{"formula": "KMgP", "sg": "P4/nmm", "xc": "DFT (PBEsol)", "remark": "without LO-TO splitting", "highest Γ-point phonon frequency [1/cm]": 342}
{"formula": "NbW₂", "sg": "I4/mmm", "xc": "DFT (PBE)", "remark": "without LO-TO splitting", "highest Γ-point phonon frequency [1/cm]": 245}
{"formula": "TaRuCo₂", "sg": "P4/mmm", "xc": "MACE-MPA-0 (machine-learned potential)", "remark": "without LO-TO splitting", "highest Γ-point phonon frequency [1/cm]": 189}
{"formula": "HfW2TiO8", "sg": "Cmm2", "xc": "PET-OMAD-S (machine-learned potential)", "remark": "without LO-TO splitting", "highest Γ-point phonon frequency [1/cm]": 756}
{"formula": "hcp zinc metal", "sg": "P6₃/mmc", "case": "uniaxially strained by +2% along [0001]", "xc": "PET-OMat-S (machine-learned potential)", "remark": "without LO-TO splitting", "highest Γ-point phonon frequency [1/cm]": 158, "experiment": "unstrained Zn (hcp, P63/mmc): highest zone-centre phonon = 4.57 THz (80 K, Γ3+ mode)"}
{"formula": "WAl₂", "sg": "Fm3̄m", "xc": "EAM (force field)", "remark": "without LO-TO splitting", "highest Γ-point phonon frequency [1/cm]": 189}
{"formula": "TiAs (titanium monoarsenide)", "sg": "Fm3̄m", "case": "biaxial ε∥ = -1.5%, (001) plane", "xc": "DFT (PBE)", "remark": "without LO-TO splitting", "highest Γ-point phonon frequency [1/cm]": 286}
{"formula": "Ga₃P₂As", "sg": "P3m1", "xc": "DFT-LDA", "remark": "without LO-TO splitting", "highest Γ-point phonon frequency [1/cm]": 373}
{"formula": "BaCaH₄", "sg": "Pmn2₁", "xc": "SevenNet-l3i5 (machine-learned potential)", "remark": "without LO-TO splitting", "highest Γ-point phonon frequency [1/cm]": 1038}
{"formula": "NbWSSe₃", "sg": "P3m1", "xc": "GFN1-xTB (tight binding)", "remark": "without LO-TO splitting", "highest Γ-point phonon frequency [1/cm]": 402}
{"formula": "CuZn₂O₃", "sg": "C2", "xc": "SevenNet-l3i5 (machine-learned potential)", "remark": "without LO-TO splitting", "highest Γ-point phonon frequency [1/cm]": 495}
{"formula": "ZrTi₇N₄", "sg": "Amm2", "case": "under uniaxial strain of -3% in the [001] direction, other dimensions fixed", "xc": "DFT (PBE)", "remark": "without LO-TO splitting", "highest Γ-point phonon frequency [1/cm]": 685}
{"formula": "1T-niobium(IV) selenide", "case": "biaxial ε∥ = -3%, (0001) plane", "xc": "rev-vdW-DF2", "remark": "without LO-TO splitting", "highest Γ-point phonon frequency [1/cm]": 313}
{"formula": "rhombohedral indium(II) selenide", "case": "uniaxially strained by +3% along [0001]", "xc": "optB88-vdW", "remark": "without LO-TO splitting", "highest Γ-point phonon frequency [1/cm]": 216, "experiment": "unstrained InSe (gamma (layered), R3m): highest zone-centre phonon = 227 cm⁻¹ (Raman)"}
{"formula": "K2S3", "sg": "Cmc21", "xc": "r2SCAN+D3(BJ)-ATM", "remark": "without LO-TO splitting", "highest Γ-point phonon frequency [1/cm]": 464}
{"formula": "WPt", "sg": "P4/mmm", "case": "uniaxially strained by -4.5% along [110]", "xc": "EAM (force field)", "remark": "without LO-TO splitting", "highest Γ-point phonon frequency [1/cm]": 152}